Calculated properties

| Crystal | Symmetry | System | measured | Method | Result |
|---|---|---|---|---|---|
| C6H4Cl2O2 | P21/c | - | - | r2SCAN+rVV10 | per-atom electron population of the occupied Cl(3p) states 5.0; Cl 3p-band center vs. VBM (occupied states) -3.60 eV |
| TlPF₆ | No. 166 | - | TlPF6 (Pa-3): volume = 15.64 Å³/atom (diffraction) | DFT (r2SCAN) | mean atomic volume 14.9 Å3/atom |
| Ba₇Mn(BO₃)₆ | No. 148 | - | - | r2SCAN+U shifted to the HSE06 gap | direct absorption edge (α = 1 μm⁻¹) 3.02 eV; calculated energy difference ΔE (absorption onset minus band gap) 0.00 eV; direct absorption edge (α = 10 μm⁻¹) 3.03 eV; direct optical absorption coefficient α at λ = 589 nm 0.00 per μm; theoretical maximum power conversion efficiency of a 0.5 μm thick solar cell from direct absorption 4.2 % |
| Hf₂IrAl₃ | No. 194 | - | - | DFT (r2SCAN) | average interband ε₂ between 800 and 2500 nm 27 |
| MgIrF₆ | No. 149 | Ir-193 Moessbauer spectrometry | - | DFT (r2SCAN) | isomer shift (IS) at the Ir site relative to Ir metal -1.81 mm/s |
| K₂LiGaSb₂ | No. 72 | - | - | r2SCAN+rVV10 | Sb 5s-band center vs. VBM (occupied states) -8.54 eV; per-atom electron population of the occupied Sb(5p) states 4.2; Sb 5p-band center vs. VBM (occupied states) -1.64 eV |
| CaLaCuS₃ | No. 62 | - | - | r2SCAN + SOC | valence-band spin splitting 0.00 meV; valence-band spin-splitting coefficient α 0.00 eV Å; conduction band spin-splitting energy 0.00 meV; conduction-band spin-splitting coefficient α 0.00 eV Å |
| Rb₂CaH₂Cl₂ | No. 139 | - | - | r2SCAN+rVV10 shifted to the HSE06 gap | RI (long-wavelength limit) 1.63; electronic part of the relative permittivity (ε_el) 2.66; refractive index at 589 nm 1.66; zero-frequency electronic birefringence Δn(0) 0.013; Δn(589 nm) 0.014; Abbe coefficient 36 |
| LaAs₃O₉ | No. 20 | - | - | hybrid DFT (HSE06) | calculated E_g^dir 5.23 eV; calculated energy gap including spin-orbit interaction 5.23 eV |
| Ca₂Pd₃CuAs₄ | No. 115 | - | - | DFT (r2SCAN) | average volume of calcium atoms by Bader partitioning 14.1 Å^3; average volume of palladium atoms by Bader partitioning 20.2 Å^3; average volume of copper atoms by Bader partitioning 14.6 Å^3; average volume of arsenic atoms by Bader partitioning 21.2 Å^3 |
| Rb2Pd3US6 | Fmmm | - | volume = 24.53 Å³/atom (100 K, diffraction) | DFT (r2SCAN) | mean atomic volume 25.4 Å3/atom |
| In₂Ga₃ | No. 43 | - | - | DFT (r2SCAN) | ΔH_f 0.07 eV per atom |